PtAl2 (#140); PET-OMat-S (machine-learned potential); formation energy from the elements: -0.71 eV atom⁻¹; vs measured: PtAl2 (Fm-3m): formation enthalpy = -252 kJ/mol (quoted from the de Boer and Pretorius compilations)
AuNiO2 (#194), -1.5% uniaxial strain along [1-100]; PBEsol; electronic DOS in a window of about ±0.2 eV centered on the Fermi energy: 0.542 states/eV per atom; spin polarization near the Fermi level: 57.87 %; maximum site-projected spin moment: 0.627 μ_B; strain-induced change in total energy: 1.111 meV atom⁻¹; uniaxial stress (tension positive): -2.046 GPa
BiMn2SbO6 (#8); PET-OMat-S (machine-learned potential) (remark: without LO-TO splitting); ω_max(Γ): 612 cm⁻¹
Ge3Si3N8 (#146), -1.6% biaxial strain in the (10-10) plane; PET-OMat-S (machine-learned potential); cell volume per atom: 10.4 Å³ per atom
Y3CF5 (#189); rSCAN; conduction-band effective mass: 0.66 m_e
TaNb2CN2 (#187); WC; electronic DOS in a window of about ±0.2 eV centered on the Fermi energy: 0.397 states/eV per atom
ZrS (#129); rev-vdW-DF2; electronic DOS in a window of about ±0.2 eV centered on the Fermi energy: 0.680 states/eV per atom
Ti3GeO8 (#156), +2% biaxial strain in the (11-20) plane; PBEsol; calculated Eg (direct): 3.398 eV
Al2PAs (#8), -1.6% biaxial strain in the (001) plane; PET-OMat-S (machine-learned potential); strain-induced change in total energy: 5.940 meV atom⁻¹; half-trace of the in-plane stress tensor (compression negative): -2.774 GPa
HfZr2TiN4 (#44); PET-MAD-S 1.6 (machine-learned potential); cell volume per atom: 11.3 Å³ per atom
GeSb2SeTe3, 2D sheet, -0.5% uniaxial strain along a shortest lattice vector; HSE06 (remark: doubtful); CBM depth below vacuum: 4.62 eV
Sb2Se3 (#62), +1.5% uniaxial strain along [010]; GLLB-SC (remark: doubtful); conduction-band effective mass: 0.49 m_e; vs measured: unstrained Sb2Se3 (Pnma): electron mass = 2.2 m_e